MEAM (force field) run on Pt7Al in Fm-3m finished: volume = 14.8 Å³ per atom
DFT-PBEsol run on HfPdCoGa in F-43m finished: volume = 14.6 Å³ per atom
PET-MAD-S 1.6+D3(BJ) (machine-learned potential) run on AuAgCl6 in P312 finished: volume = 23.2 Å³ per atom
MACE-MPA-0 (machine-learned potential) run on Ta3WB4 in Pm finished: volume = 11.1 Å³ per atom
rMS-RPBEl run on Y2BiC2 in I4/mmm finished: volume = 20.9 Å³ per atom
DFT-r2SCAN run on Cr3NbHf2N6 in P3m1 finished: volume = 10.2 Å³ per atom
PET-MAD-S 1.6 (machine-learned potential) run on NbMoCr3C2 in Cm, -1% uniaxial strain along [001] finished: volume = 10.8 Å³ per atom
SG4 run on ZrPd5In in P4/mmm finished: volume = 17.0 Å³ per atom
rSCAN run on LuCoGa5 in P4/mmm finished: volume = 16.3 Å³ per atom
DFT-r2SCAN run on In4N2AsSb in Pmm2 finished: volume = 22.6 Å³ per atom
rVV10 run on HfSnMnN in Cmcm finished: volume = 18.3 Å³ per atom
DFT-HSE06 run on Ag3PS4 in I-42m, under biaxial strain of -2% in the (001) plane finished: volume = 21.7 Å³ per atom [experimental value: unstrained Ag3PS4 (Pmn21): volume = 21.32 Å³/atom (diffraction)]